DFT results

When NaCaCo2F7 [Imma, #74] is calculated with r2SCAN+U, the volume per atom is 12.6 A^3/atom.

When NaInSn2 [C2221, #20] is calculated with r2SCAN meta-GGA, the volume per atom is 30.2 A^3/atom.

We ran r2SCAN+U on Li6Ni13Si6O32 [P-1, #2] and found that its volume per atom is 8.9 A^3/atom.

When CuRuO2 [R-3m, #166] is calculated with r2SCAN meta-GGA, the volume per atom is 11.2 A^3/atom.

We ran DFT (PBE) on chalcopyrite NaPN2 [I-42d, #122] and found that its volume per atom is 11.1 A^3/atom. When it is measured, the volume is 10.78 Å³/atom (diffraction).

We ran r2SCAN meta-GGA on Li2MgSnS4 [Pc, #7] and found that its volume per atom is 22.4 A^3/atom.

When TlBS3 [P21/c] is calculated with r2SCAN meta-GGA, the volume per atom is 22.1 A^3/atom. In the lab, it shows a volume of 21.44 Å³/atom (diffraction).

When NiAs-type chromium monotelluride [P63/mmc, #194] is calculated with DFT (PBE), the volume per atom is 23.2 A^3/atom. As measured, it has a volume of 21.31 Å³/atom (diffraction).